compound	symmetry	experiment	method	result
KBaCu$_2$S$_4$	Amm2	-	r2SCAN	ΔE$_f$ -0.96 eV per atom
RaCuSi$_2$O$_6$	P4/mmm	-	r2SCAN+rVV10	maximum local magnetic moment 0.67 μB; saturation magnetisation μ_0M_s 0.00 T; E(lowest non-FM order) − E(FM) -8 meV per magnetic atom
BaGaSiH	P-3m1	-	r2SCAN	magnetization M 0.00 μ_B/atom
KClF$_2$	P4/mmm	-	HSE06	computed E$_g$^dir 4.29 eV
Cs$_2$O	Pnnm	Cs2O (R-3m): volume 33.10 Å³/atom (diffraction)	r2SCAN+rVV10	average volume per atom 31.2 Å^3/atom
SrCo$_2$Ge$_2$	I4/mmm	-	PBE	ΔE$_f$ -0.42 eV per atom
MnF$_2$·2H$_2$O	C2/m	-	r2SCAN+rVV10	average volume per atom 8.8 Å^3/atom
Li2O	Fm-3m	density 2.013 g/cm³ (CaF2 type), cohesive energy 4.033 eV per atom	r2SCAN	ρ 2.08 g/cc; decomposition energy (negative if stable) -315 meV/atom; E$_{coh}$ per atom 3.98 eV per atom
Li$_2$Cu$_3$GaSi$_2$	Amm2	-	r2SCAN	magnetization M 0.00 μ_B/atom
NiMnTeO$_6$	P4$_2$nm	-	r2SCAN+U	ρ 6.05 g/cc
LiGaTe2	Pna21	-	r2SCAN+D4	magnetization M 0.00 μ_B/atom
KLiHgCl$_4$	Ama2	-	r2SCAN+rVV10	average volume per atom 26.4 Å^3/atom